| formula | space group | case | theory | remark | volume [Å³/atom] | measured |
|---|---|---|---|---|---|---|
| scandium nickel chromium oxide (ScNiCr₂O₆) | R3, No. 146 | - | MACE-MPA-0 (machine-learned potential) | - | 10.4 | - |
| tetragonal zircon BiO₄V | - | +0.75% uniaxial strain along [001] | DFT (LDA) | - | 14.0 | unstrained BiO4V (I41/amd): volume 14.63 Å³/atom (diffraction) |
| La4PS7 | P-4m2 | - | HISS | - | 22.4 | - |
| PdCuSn₄ intermetallic | P4/mmm, No. 123 | +1.5% uniaxial strain along [001] | DFT-PBEsol | - | 22.1 | - |
| Co5Pd2 | C2/m | - | PET-OMat-S (machine-learned potential) | - | 12.3 | - |
| GaAsAl4N2P4 | Cm | - | DFT-r2SCAN | - | 17.4 | - |
| copper zinc oxide (Cu₂ZnO₄) | I4₁/a, No. 88 | - | PET-MAD-S 1.6 (machine-learned potential) | - | 9.7 | - |
| yttrium antimonide (Y₂Sb) | P4/nmm, No. 129 | - | vdW-DF-cx | - | 27.5 | - |
| FePdNi₆ intermetallic | P4/mmm, No. 123 | - | DFT-HSE06 | doubtful | 11.7 | - |
| alpha-OPb | - | - | optB86b-vdW | - | 20.0 | volume 19.84 Å³/atom (diffraction) |
| Ge₆Si₅Zr | C222, No. 21 | - | DFT-PBEsol | - | 22.7 | - |
| Co₃Ge₃NiSiTi₂ | P1, No. 1 | -2% uniaxial strain along [100] | DFT-r2SCAN | - | 13.3 | - |
| BeCd₆S₃Te₄ | R3m, No. 160 | - | DFT-PBEsol | - | 28.2 | - |
| Fe₂CoMn₃ intermetallic | P2/m, No. 10 | - | DFT-r2SCAN | not the ground state; doubtful | 10.1 | - |
| Pd₆Pt intermetallic | C2/m, No. 12 | - | DFT-r2SCAN | - | 15.0 | - |
| tantalum niobium vanadium oxide (TaNb₂VO₁₀) | Cm, No. 8 | at 8 GPa | MS2 | - | 11.9 | - |
| B₃CZr₄ | Pm3̄m, No. 221 | - | r2SCAN-L | - | 14.3 | - |
| Ag2InGaO4 | P-3m1 | - | DFT-r2SCAN | - | 13.4 | - |
| Fe₅RhPt₂ intermetallic | P3m1, No. 156 | - | DFT-r2SCAN | - | 13.5 | - |
| francium sodium lithium selenide (Fr₂NaLiSe₂) | P4̄m2, No. 115 | -3% uniaxial strain along [100] | DFT-r2SCAN | - | 32.4 | - |
| Fe₄CoNi₃ intermetallic | P4/mmm, No. 123 | - | DFT-PBEsol | - | 10.8 | - |
| CrFe₃ intermetallic | Pm3̄n, No. 223 | - | LAK | doubtful | 13.1 | - |
| Lu2NiGa | P4/mmm | - | MACE-MPA-0 (machine-learned potential) | - | 19.8 | - |
| C₁₄N₂H₆SeS | P1, No. 1 | at 3 GPa | r2SCAN+D3(BJ) | - | 9.7 | - |